We ran r2SCAN meta-GGA on monoclinic GaMoO3 (space group P21/m) (remark: not the ground state) and found that its net magnetic moment μ is 0.60 μB per atom.
When orthorhombic SnInMn (space group Pmmm) is calculated with DFT-LDA, the net magnetic moment μ is 0.00 μB per atom.
When orthorhombic SnNi5 (space group Cmmm) is calculated with DFT-LDA, the net magnetic moment μ is 0.00 μB per atom.
We ran mBEEF on tetragonal Ni5Co (space group P4/mmm) (+0.8% [110] uniaxial strain) and found that its net magnetic moment μ is 0.93 μB per atom.
When GaMn2C MAX phase (space group P63/mmc) is calculated with DFT (PBEsol), the net magnetic moment μ is 0.81 μB per atom.
When orthorhombic MnCu2SiSe2Te2 (space group Fmm2) is calculated with revTPSS, the net magnetic moment μ is 0.62 μB per atom.
When tetragonal PtMn2W (space group P4/mmm) is calculated with WC, the net magnetic moment μ is 0.50 μB per atom.
We ran HSE06 hybrid DFT on CrCuTe4 (space group P2/m) (-1.5% biaxial strain in the (100) plane) and found that its net magnetic moment μ is 0.50 μB per atom.
When unstrained SrFeO3 (Pm-3m) is measured, the saturation moment per atom is 0.7 μB (in a saturating field, 4 K, pulsed-field magnetization along [111]). When perovskite strontium ferrate(IV) (+4.5% [001] uniaxial strain) is calculated with r2SCAN meta-GGA, the net magnetic moment μ is 0.79 μB per atom.
We ran DFT (PBEsol) on ReNb2S2Se4 (space group P3m1) and found that its net magnetic moment μ is 0.08 μB per atom.
We ran r2SCAN+SOC on RuPtO4 (space group Cmmm) and found that its net magnetic moment μ is 0.19 μB per atom.
We ran HSE06 hybrid DFT on trigonal BiNiBaO6 (space group P312) and found that its net magnetic moment μ is 0.11 μB per atom.
We ran HSE06 hybrid DFT on tetragonal FeK2GeTe4 (space group I-42m) (+0.5% [001] uniaxial strain) and found that its net magnetic moment μ is 0.50 μB per atom.
When hexagonal GaAuV (space group P-62m) (at the lattice parameters of VIrGa) is calculated with r2SCAN meta-GGA, the net magnetic moment μ is 0.84 μB per atom.
We ran HSE06 hybrid DFT on rhombohedral Ni2Mo3V3 (space group R32) (remark: doubtful: the cell isn't fully relaxed) and found that its net magnetic moment μ is 0.47 μB per atom.
We ran DFT (PBEsol) on monoclinic Ni3Ir2Co4 (space group C2/m) and found that its net magnetic moment μ is 0.80 μB per atom.